Compound & Symmetry & Case & Functional & Remark & Average volume per atom [A^3/atom] & lab value \\
\hline
ordered Cd$_{0.25}$Hg$_{0.5}$Zn$_{0.25}$Te & Pmm2 & - & r²SCAN+rVV10+SOC & - & 33 & - \\
Zn2Hg2Se3Te & P3m1 & - & N12-SX & - & 28 & - \\
RbLi2YCl6 & R-3 & at 4 GPa & r²SCAN+D3(BJ)-ATM & - & 24 & - \\
MgAgAs-type TiPtGe & - & - & SOGGA11 & - & 18 & - \\
VTa$_{5}$Pt$_{2}$ & P$\bar{4}$m2 & - & LAK & - & 17 & - \\
La$_{2}$Ga$_{3}$C & Imm2 & - & PET-OMAD-S (machine-learned potential) & - & 20 & - \\
Cu$_{2}$PS$_{4}$ & I$\bar{4}$2m & - & DFT (PBEsol) & - & 19 & - \\
Hf$_{2}$V$_{3}$Cr & R$\bar{3}$m & - & MACE-MPA-0 (machine-learned potential) & doubtful: it relaxed to a cell whose proportions differ from the given one's by over 8% & 16 & - \\
YPt2Pd & Cmmm & - & PET-OMat-S (machine-learned potential) & - & 17 & - \\
HfInS & P4/nmm & - & r2SCAN meta-GGA & - & 20 & - \\
Ag3AuTeSe & R3 & +0.8% biaxial strain in the (0001) plane & PET-MAD-S 1.6 (machine-learned potential) & - & 24 & - \\
La$_{4}$NiPt$_{3}$Si$_{4}$ & C2 & pressurized to 0.5 GPa & r²SCAN+rVV10+SOC & - & 21 & - \\
ordered Na$_{0.5}$Li$_{0.5}$CuS & Imm2 & - & DFT (PBEsol) & - & 16 & - \\
TiMnRhPb & F-43m & - & DFT (PBEsol) & - & 15 & - \\
laitakarite (Bi$_{4}$Se$_{3}$) & - & - & vdW-DF-cx & - & 31 & volume = 30.08 Å³/atom (diffraction) \\
half-Heusler ZrCoBi & - & -2% [110] uniaxial strain & DFT (PBEsol) & - & 19 & - \\
Ta$_{2}$TiMoP$_{4}$ & P3m1 & - & PET-MAD-S 1.6 (machine-learned potential) & - & 15 & - \\
CuAgHgSnSe$_{2}$Te$_{2}$ & C2 & (010) plane strained biaxially by -0.8% & r2SCAN meta-GGA & - & 29 & - \\
Ga3AlPAs3 & Pmm2 & -1.5% uniaxial strain along [010] & PBEsol+D3 & - & 22 & - \\
Ti$_{2}$AlC & R3m & - & r2SCAN meta-GGA & - & 14 & - \\
Ta$_{6}$GeSi$_{2}$ & P$\bar{6}$2m & - & HSE06 hybrid DFT & - & 16 & - \\
Mo2CoB2 & Immm & - & HISS & - & 10 & - \\
MgLaGe$_{2}$ & P4/mmm & - & optB88-vdW & - & 24 & - \\
WAl & Pm$\bar{3}$m & - & MS1 & - & 15 & - \\
ordered Cs$_{0.25}$Rb$_{0.75}$I$_{2}$ & Cm & - & DFT (PBEsol) & - & 50 & - \\
La$_{2}$AgIn$_{3}$ & Cm & - & r²SCAN+SOC & - & 27 & - \\
YNi$_{3}$Au$_{2}$ & P6/mmm & - & BEEF-vdW & - & 17 & - \\
Li$_{2}$CdSnTe$_{4}$ & I$\bar{4}$2m & - & HSE06 hybrid DFT & - & 33 & - \\
Zr2Ta3Ir & R-3m & - & r2SCAN meta-GGA & - & 19 & - \\
Ti$_{2}$Pt & I4/mmm & - & HSE06 hybrid DFT & - & 16 & - \\
ordered Cs$_{0.25}$Rb$_{0.75}$PbBr$_{3}$ & Pm & - & DFT (PBEsol) & - & 35 & - \\
Cd2AsP3 & C2 & - & PET-MAD-S 1.6 (machine-learned potential) & - & 23 & - \\